* Bi6LiTe2 (P-3m1, no. 164): GGA-PBEsol atomic volume 30.8 Å³/atom
* Zn2IrNi (Fm-3m, no. 225): r²SCAN atomic volume 12.7 Å³/atom
* InReSc2 (Fm-3m, no. 225): r²SCAN+rVV10 atomic volume 18.9 Å³/atom
* SnBeTh (P63/mmc, no. 194): r²SCAN atomic volume 22.6 Å³/atom
* corundum-type Ga2O3: HSE atomic volume 9.6 Å³/atom; vs measured: Ga2O3 (C2/m): volume 10.44 Å³/atom (273 K, diffraction)
* Rb2S (Pnma): r²SCAN+rVV10 atomic volume 34.1 Å³/atom; vs measured: Rb2S (Fm-3m): volume 37.31 Å³/atom (diffraction)
* WB2O6 (C2/c, no. 15): r²SCAN atomic volume 12.4 Å³/atom
* SnInSbO6 (P312, no. 149): HSE atomic volume 11.8 Å³/atom
* AgRbS (Cmcm, no. 63): r²SCAN+rVV10 atomic volume 28.5 Å³/atom
* BeRh3 (P4/mmm, no. 123): r²SCAN atomic volume 12.2 Å³/atom
* NiW2B2 (Immm, no. 71): r²SCAN atomic volume 10.2 Å³/atom
* Be2NaAs2 (I4/mmm, no. 139): r²SCAN+rVV10 atomic volume 17.1 Å³/atom
* PbGa5Ba5 (P-6m2, no. 187): r²SCAN atomic volume 31.4 Å³/atom
* NiCa2B2N2 (P-4m2, no. 115): GGA-PBE atomic volume 13.2 Å³/atom
* ordered CuSe0.5S0.5 (P-6m2, no. 187): vdW-DF3-opt2 atomic volume 18.5 Å³/atom
* LiGaTiO4 (P4122): r²SCAN atomic volume 10.0 Å³/atom